Computed values

Formula; Symmetry; System; Theory; Remark; Result; observed
MgZnSe2; Cm; -2.4% uniaxial strain along [001]; PET-OMat-S (machine-learned potential); -; atomic volume 25.1 Å³ per atom; -
ZrPtS4; P2/m; -; PBE+D3(BJ); -; conduction-band effective mass 0.42 m_0; -
B2 AlIr; No. 221; under 2 GPa pressure; vdW-DF-C09; doubtful; DOS near EF (about ±0.2 eV) 0.276 states/eV per atom; -
TaCrN2; P-6; -; PW91; -; E_form -0.91 eV atom⁻¹; -
Al₇CoPt₄; No. 10; under 4 GPa pressure; DFT (PBE); -; "cell length a 5.198 Å; b lattice parameter 4.194 Å; c-axis lattice parameter 9.397 Å; crystal density 8.565 g/cm^3; mean nearest-neighbour distance 2.464 Å"; -
MgSe₃Zn₂; No. 156; -; DFT (PBE); -; "stiffness matrix element C13 31.44 GPa; stiffness matrix element C33 97.79 GPa; stiffness matrix element C44 17.52 GPa"; -
SnGe3O8; P2; +2% uniaxial strain along [001], other dimensions held; HSE06@PBE; -; calculated band-gap energy 3.03 eV; -
Ti2AuCuSi4; P-4m2; at 15 GPa; DFT (PBE); -; DOS near EF (about ±0.2 eV) 0.433 states/eV per atom; -
MgGa2S2Se2; C2; -; SevenNet-l3i5 (machine-learned potential); -; E_form -0.84 eV atom⁻¹; -
β-N₄Si₃; No. 176; +1.6% (0001) biaxial strain; DFT (PBEsol); without LO-TO splitting; top zone-centre optical mode 1012 1/cm; unstrained N4Si3 (P63/m): highest zone-centre phonon = 1047 cm⁻¹ (Raman)
AcCl₃; No. 176; in the AcBr₃ lattice; r²SCAN+D4; -; conduction-band effective mass 1.25 m_0; -
AsNNb₂O; No. 10; -; TPSS; -; DOS near EF (about ±0.2 eV) 0.519 states/eV per atom; -
SnCO4; C2/m; -; DFT (PBE); doubtful: it includes the strain energy of another functional's geometry; E_form -1.04 eV atom⁻¹; -
Cu3Au-type Pt₃Zn; -; -; DFT (PBEsol); doubtful; average Fermi velocity 4.011 10⁵ m/s; -
O₂PbSnZn₆; No. 225; -; DFT-LDA; doubtful: it includes the strain energy of another functional's geometry; E_form -0.12 eV atom⁻¹; -
GaInSe₂Te; No. 160; under 1 GPa pressure; PBE+D3(BJ); -; atomic volume 23.9 Å³ per atom; -